At the r2SCAN level, tetragonal Ag₈Ni (space group I4/mmm) shows a lattice parameter a of 8.612 Å, a c-axis length of 4.000 Å, a ρ_calc of 10.32 g cm⁻³, a mean nearest-neighbour distance of 2.808 Å and a separation of the closest pair of atoms of 2.787 Å.
At the r2SCAN level, Ba substituting for Rb in RbO3I (space group R3m) (14.3% Ba) shows a lattice parameter a of 6.326 Å, a c-axis length of 7.879 Å, an average distance from the impurity site to the 12 nearest atoms of 3.060 Å and a lattice volume change on a per-atom basis of -1.892 %.
According to r2SCAN, Ga-site Ni (site 2 of 2) in β-gallium(III) selenide (space group Cc) (25% Ni) has a lattice parameter a of 6.698 Å, a lattice parameter b of 11.53 Å, a c-axis length of 6.570 Å, an average distance from the impurity site to the 4 nearest atoms of 2.306 Å and a lattice volume change on a per-atom basis of -4.923 %.
According to r2SCAN, cubic Cs₂F₆KNi (space group Fm3̄m) has a lattice parameter a of 8.914 Å. In the lab, it shows a = 8.93 Å (powder).
At the r2SCAN level, Ta-site Ge in trigonal Ba₃O₉SrTa₂ (space group P3̄m1) (1 in 4) shows a lattice parameter a of 5.915 Å, a c-axis length of 7.528 Å, an average distance from the impurity site to the 6 nearest atoms of 1.932 Å and a lattice volume change on a per-atom basis of -2.123 %.
At the r2SCAN level, monoclinic Cd₂InO₈Sc₃ (space group Cm) shows a lattice parameter a of 18.50 Å, a lattice parameter b of 3.434 Å and a c-axis length of 5.990 Å.
According to r2SCAN, monoclinic Ag₅Al₇ (space group Pm) has a lattice parameter a of 5.653 Å, a lattice parameter b of 3.984 Å and a c-axis length of 9.187 Å.
At the r2SCAN+D3(BJ) level, Cl substituting for Te (site 4 of 4) in Sb4AsTe7 (space group P-3m1) (14.3% Cl) shows a lattice parameter a of 4.378 Å, a c-axis length of 22.70 Å, an average distance from the impurity site to the 6 nearest atoms of 3.129 Å and a lattice volume change on a per-atom basis of 0.124 %.
According to r2SCAN, Y-site Lu in monoclinic In₃N₈Sc₃Y₂ (space group C2/m) (1 in 4) has a lattice parameter a of 10.35 Å, a lattice parameter b of 4.670 Å, a c-axis length of 9.354 Å, an average distance from the impurity site to the 6 nearest atoms of 2.319 Å and a lattice volume change on a per-atom basis of -0.691 %.
According to r2SCAN, VB (space group P21/m) has a lattice parameter a of 3.034 Å, a lattice parameter b of 2.959 Å, a c-axis length of 4.283 Å, a ρ_calc of 5.703 g cm⁻³, a mean nearest-neighbour distance of 2.007 Å and an average distance d_avg from V to the 7 nearest atoms of 2.251 Å. When VB (Cmcm) is measured, the density is 5.6 g/cm³.
According to PBEsol, Si-site Ge in triclinic Cu₄NiS₇Si₂ (space group P1) (1 in 4) has a lattice parameter a of 5.207 Å, a lattice parameter b of 6.276 Å, a c-axis length of 8.097 Å, an average distance from the impurity site to the 4 nearest atoms of 2.273 Å and a lattice volume change on a per-atom basis of 0.991 %.
At the r2SCAN level, Si-site As in wurtzite-stannite Cu₂HgS₄Si (1 in 4) shows a lattice parameter a of 7.636 Å, a lattice parameter b of 6.526 Å, a c-axis length of 6.291 Å, an average distance from the impurity site to the 4 nearest atoms of 2.380 Å and a lattice volume change on a per-atom basis of 1.976 %.
At the r2SCAN level, IrRh5Al6 (space group C2/m) shows a lattice parameter a of 4.216 Å, a lattice parameter b of 12.64 Å and a c-axis length of 5.960 Å.
According to r2SCAN, Pd-site Li in tetragonal Al₂Cu₂IrPdTi₂ (space group P4̄m2) (1 in 4) has a lattice parameter a of 4.288 Å, a c-axis length of 6.106 Å, an average distance from the impurity site to the 8 nearest atoms of 2.640 Å and a lattice volume change on a per-atom basis of -0.248 %.
According to PBEsol, dysprosium aluminate perovskite has a lattice parameter a of 5.313 Å, a lattice parameter b of 7.386 Å, a c-axis length of 5.171 Å, a ρ_calc of 7.772 g cm⁻³, a mean nearest-neighbour distance of 1.968 Å and a separation of the closest pair of atoms of 1.900 Å. In experiments on it, the density is 7.702 g/cm³ (perovskite, from unit-cell volume).
According to r2SCAN, orthorhombic copper germanium selenide (space group Imm2) has a lattice parameter a of 3.984 Å, a lattice parameter b of 11.73 Å and a c-axis length of 5.540 Å. In the lab, it shows a = 5.589, c = 5.485 Å (298 K, on the paper's own axes).
According to r2SCAN, Zn-site Pb in hexagonal zinc telluride (space group P6₄22) (1 in 12) has a lattice parameter a of 4.319 Å, a c-axis length of 9.945 Å, an average distance from the impurity site to the 4 nearest atoms of 3.075 Å and a lattice volume change on a per-atom basis of 3.816 %.
According to r2SCAN, rhombohedral N₃Nb₂V (space group R32) has a lattice parameter a of 5.009 Å and a c-axis length of 8.408 Å.
At the r2SCAN level, γ-Nb4N3 (space group I4/mmm) shows a lattice parameter a of 4.395 Å and a c-axis length of 8.619 Å. Experimentally, it has a = 4.382, c = 8.632 Å (tetragonal ordered).
According to r2SCAN, P substituting for S in La2SeS (space group P4/mmm) (1 in 8) has a lattice parameter a of 4.253 Å, a c-axis length of 6.015 Å, an average distance from the impurity site to the 6 nearest atoms of 2.977 Å and a lattice volume change on a per-atom basis of 0.566 %.
According to r2SCAN, Li substituting for Ce in CeFe2P2 (space group I4/mmm) (1 in 5) has a lattice parameter a of 3.781 Å, a c-axis length of 10.07 Å, an average distance from the impurity site to the 16 nearest atoms of 3.084 Å and a lattice volume change on a per-atom basis of -1.918 %.
At the rVV10 level, Sb-site Sn (site 2 of 5) in triclinic BiS₂Sb₅Te₇ (space group P1) (1 in 10) shows a lattice parameter a of 4.304 Å, a lattice parameter b of 10.37 Å, a c-axis length of 11.45 Å, an average distance from the impurity site to the 6 nearest atoms of 3.072 Å and a lattice volume change on a per-atom basis of -0.378 %.
According to r2SCAN, Cr-site Mn (site 2 of 2) in monoclinic CaCr₂Se₄ (space group P2/m) (1 in 8) has a lattice parameter a of 6.384 Å, a lattice parameter b of 3.799 Å, a c-axis length of 6.970 Å, an average distance from the impurity site to the 6 nearest atoms of 2.594 Å and a lattice volume change on a per-atom basis of 0.680 %.
According to PBEsol, Pb-site Al (site 1 of 2) in orthorhombic Pb₃Se₄Sn (space group Cmmm) (1 in 12) has a lattice parameter a of 8.604 Å, a lattice parameter b of 12.13 Å, a c-axis length of 4.243 Å, an average distance from the impurity site to the 6 nearest atoms of 2.731 Å and a lattice volume change on a per-atom basis of -0.750 %.
At the PBEsol level, cubic Ga₁₂Mg (space group Im3̄) shows a lattice parameter a of 7.743 Å, a ρ_calc of 6.160 g cm⁻³, a mean nearest-neighbour distance of 2.809 Å and a separation of the closest pair of atoms of 2.805 Å.
At the r2SCAN level, Hf substituting for Mg in rock-salt MgSe (space group Fm-3m) (1 in 16) shows a lattice parameter a of 5.475 Å, an average distance from the impurity site to the 6 nearest atoms of 2.736 Å and a lattice volume change on a per-atom basis of 0.621 %.
At the r2SCAN level, Ni-site Cu in hexagonal Al₉BaNi₂ (space group P6/mmm) (1 in 4) shows a lattice parameter a of 7.941 Å, a c-axis length of 3.957 Å, an average distance from the impurity site to the 9 nearest atoms of 2.506 Å and a lattice volume change on a per-atom basis of 0.941 %.
According to PBEsol, Zr-site Sr in tetragonal barium zirconate (space group I4/mcm) (1 in 8) has a lattice parameter a of 5.937 Å, a c-axis length of 8.520 Å, an average distance from the impurity site to the 6 nearest atoms of 2.316 Å and a lattice volume change on a per-atom basis of 3.047 %.
At the r2SCAN level, Pt-site Ni in orthorhombic CaGePt (space group Imm2) (1 in 8) shows a lattice parameter a of 4.316 Å, a lattice parameter b of 7.302 Å, a c-axis length of 7.450 Å, an average distance from the impurity site to the 3 nearest atoms of 2.439 Å and a lattice volume change on a per-atom basis of -1.031 %.
According to r2SCAN, Pt substituting for Ag in AgCu6 (space group I4/mmm) (1 in 5) has a lattice parameter a of 2.650 Å, a c-axis length of 24.45 Å, an average distance from the impurity site to the 12 nearest atoms of 2.680 Å and a lattice volume change on a per-atom basis of -0.444 %.
According to PBEsol, In substituting for Al in MnAl (space group Pm-3m) (1 in 16) has a lattice parameter a of 2.930 Å, an average distance from the impurity site to the 8 nearest atoms of 2.596 Å and a lattice volume change on a per-atom basis of 1.718 %.
According to rev-vdW-DF2, monoclinic GaIn₃STe₃ (space group Cm) has a lattice parameter a of 7.248 Å, a lattice parameter b of 4.192 Å, a c-axis length of 17.17 Å, a ρ_calc of 5.330 g cm⁻³, a mean nearest-neighbour distance of 2.712 Å and an average distance d_avg from Te to the 3 nearest atoms of 2.796 Å.